First-principles data

Q: What does r²SCAN+rVV10 give for a 2D form of Sb4Se3Te3 in Cm, no. 8 (2 layers) (remark: doubtful)?
A: The valence band maximum below the vacuum level is 5.30 eV.

Q: What does PBE+D3(BJ) give for a 2D form of Sb2SeTe2 in R3m, no. 160 (2 layers) (remark: doubtful)?
A: The conduction band minimum below the vacuum level is 4.91 eV.

Q: What does DFT-PBE give for the (100) surface of TaNiAl2 in I-4m2 (3.8 Å film)?
A: The specific surface energy is 1.76 J/m^2.

Q: What does DFT-r2SCAN give for the (11-20) face of yttrium orthoaluminate in R-3c, no. 167 (8.0 Å film)?
A: The specific surface energy is 1.52 J/m^2.

Q: What does DFT (LDA) give for SnGe3S2Se2 in Pm, no. 6?
A: The computed VBM–CBM gap is 0.90 eV.

Task: estimate the PBE+D3(BJ) result for a 2D form of HfSeS in P3m1, no. 156 (1 layer).
Answer: mean distance to the closest neighbouring atom 2.589 Å, thickness d from the bottommost to the topmost atom 3.041 Å and unit cell dimension a 3.673 Å

Task: estimate the DFT-PBEsol result for Al3InGaAs5 in Pm, no. 6.
Answer: computed VBM–CBM gap 0.75 eV

Task: estimate the DFT-PBE result for an Al_Si center (next to 4 C) in Si3C2Ge in I-4m2, no. 119 (1 in 15).
Answer: D(E) averaged from about 0.4 eV below to about 0.4 eV above EF 0.182 states/eV per atom

Q: What does vdW-DF-cx give for a neutral H_i center in rock-salt lithium chloride in Fm-3m, no. 225 (32-atom cell)?
A: The total spin moment per cell is 1 μB and the highest spin magnetic moment among all atomic sites is 0.610 μB.

Task: estimate the DFT-PBE result for Pt12PdAu2 in C2/m, no. 12 (remark: doubtful).
Answer: D(E) averaged from about 0.4 eV below to about 0.4 eV above EF 1.349 states/eV per atom

Q: What does PBE+rVV10L give for Zr2Ta5C7 in P-1?
A: The D(E) averaged from about 0.4 eV below to about 0.4 eV above EF is 0.290 states/eV per atom.

Task: estimate the DFT-PBE result for a film with its surfaces parallel to the (001) planes of Ag2CuAl2 (about 9 Å thick ({110} on the underlying tetragonal axes)).
Answer: D(E) averaged from about 0.2 eV below to about 0.2 eV above EF 0.312 states/eV per atom

Task: estimate the DFT (LDA) result for rhombohedral LAO in R-3c, no. 167.
Answer: cell volume per atom 10.6 Å³/atom
When it is measured, the volume is 10.85 Å³/atom (diffraction).

Q: What does DFT-PBEsol give for C14 YOs2 in P63/mmc, no. 194?
A: The D(E) averaged from about 0.4 eV below to about 0.4 eV above EF is 0.927 states/eV per atom.

Task: estimate the DFT-PBEsol result for the (11-20) face of InGaAlAs3 in P3m1, no. 156 (8.2 Å film).
Answer: mean distance to the closest neighbouring atom 2.471 Å, slab thickness between the outermost nuclei 7.083 Å and separation of the closest pair of atoms 2.426 Å

Task: estimate the DFT-r2SCAN result for the (001) face of baddeleyite-type titanium dioxide (10.0 Å film).
Answer: valence band maximum below the vacuum level 8.02 eV
Experiment gives TiO2 (P42/mnm) an ionisation energy of 7.57 eV (single crystal, (001) face, UPS work function plus XPS valence-band edge).

Task: estimate the DFT-PBE result for a film with its surfaces parallel to the (001) planes of WMo2 (about 13 Å thick ({110} on the underlying cubic axes), with Ru for the outermost Mo).
Answer: D(E) averaged from about 0.2 eV below to about 0.2 eV above EF 1.163 states/eV per atom

Task: estimate the PBE0@PBE result for the (110) face of Rb2ClBr in P4/mmm, no. 123 (14.5 Å film).
Answer: conduction band minimum below the vacuum level 0.92 eV

Q: What does DFT-r2SCAN give for the (100) surface of Ca3H2I4 in I4/mmm (13.4 Å film)?
A: The valence band maximum below the vacuum level is 6.37 eV.

Q: What does WC give for a film with its surfaces parallel to the (11-20) planes of tungsten phosphide (about 10 Å thick)?
A: The D(E) averaged from about 0.2 eV below to about 0.2 eV above EF is 0.719 states/eV per atom.

Q: What does HSE03 give for In2Al3Ga3As8 in C2 (remark: doubtful: it includes the strain energy of another functional's geometry)?
A: The mixing energy relative to InGa3As4 and InAl3As4 in the Amm2 structure is 1.600 meV per atom.

Q: What does DFT-PBEsol give for the (001) face of NaCl-type potassium hydride (22.4 Å film)?
A: The slab thickness between the outermost nuclei is 19.64 Å and the separation of the closest pair of atoms is 2.776 Å.

Task: estimate the DFT-PBE result for the (10-10) face of FeBC in P63mc, no. 186 (4.7 Å film).
Answer: specific surface energy 1.64 J/m^2

Q: What does DFT-r2SCAN give for AgCu6 in C2/m, no. 12?
A: The D(E) averaged from about 0.2 eV below to about 0.2 eV above EF is 0.280 states/eV per atom.

Q: What does DFT-r2SCAN give for ZnCdSnO4 in Pmc21, no. 26?
A: The frequency of the highest optical mode at Γ in the computed cell is 653.1 cm-1.

Q: What does PW91 give for a film with its surfaces parallel to the (111) planes of silver (about 12 Å thick)?
A: The WF is 4.51 eV.

Q: What does MACE-MPA-0 (machine-learned potential) give for the (10-10) face of Mg3SeTe2 in P63mc, no. 186 (11.7 Å film)?
A: The specific surface energy is 0.28 J/m^2.

Task: estimate the r²SCANh result for ZnGeO3 in Ibam.
Answer: computed VBM–CBM gap 3.80 eV

Q: What does rev-vdW-DF2 give for a Sb_Se center in Fe2SSe in P4/nmm, no. 129 (under +1.5% of biaxial strain in the (001) plane, 25% Sb) (remark: doubtful)?
A: The change in cell volume per atom is 2.623 %.

Q: What does DFT-PBE give for the (001) surface of β-RuP4 in P-1 (18.8 Å film)?
A: The conduction band minimum below the vacuum level is 4.65 eV.

Q: What does PBE+D3(BJ) give for a 2D form of Sn2TeSSe2 in P2/m, no. 10 (2 layers)?
A: The WF is 5.35 eV.

Q: What does DFT-PBEsol give for a neutral Zr_Hf center in Hf2ZrTiO8 in I-42m, no. 121 (24-atom cell)?
A: The average outward displacement of the defect's nearest neighbors is 0.015 Å and the largest atomic shift in the host crystal is 0.016 Å.